Computed values

Hf2N5TiW2 (Imm2, #44)
functional: PBEsol
D(E) averaged from about 0.4 eV below to about 0.4 eV above EF: 0.344 states/eV per atom

CaCoGa4Ni2(11-20) surface (R-3m, #166), 10.0 Å film
functional: HSE12s
remark: doubtful: it includes the strain energy of another functional's geometry
surface energy γ: 1.25 J/m^2

Au2Cu2PdZn2(001) surface (C2/m, #12), 12.5 Å film
functional: HSE06
remark: doubtful: it includes the strain energy of another functional's geometry
surface energy γ: 1.27 J/m^2

Heusler MnRu2Sb
functional: vdW-DF-cx
D(E) averaged from about 0.4 eV below to about 0.4 eV above EF: 0.564 states/eV per atom
spin polarization near EF: 89.89 %
largest atomic spin magnetic moment: 3.408 μ_B
experiment: ordered moment = 4.4 μB (for Mn, neutron diffraction)

N3Ti2W2 (I4/mmm, #139), neutral interstitial W, 35-atom cell, from the pure elements
functional: SevenNet-l3i5 (machine-learned potential)
defect formation enthalpy ΔHf: 5.18 eV

AgGa2Pd2Sc (P-3m1, #164), neutral antisite Pd on the Ag sublattice, 36-atom cell
functional: r²SCAN+SOC
D(E) averaged from about 0.4 eV below to about 0.4 eV above EF: 0.417 states/eV per atom

SrCuBiS3 (P21/m), (001) surface, 8.4 Å film
functional: PBEsol+D3(BJ)
valence band maximum below the vacuum level: 4.63 eV

Ti2Sn3S4Se6 (Cm), sheet, 1 layer
functional: HISS
calculated band gap: 1.34 eV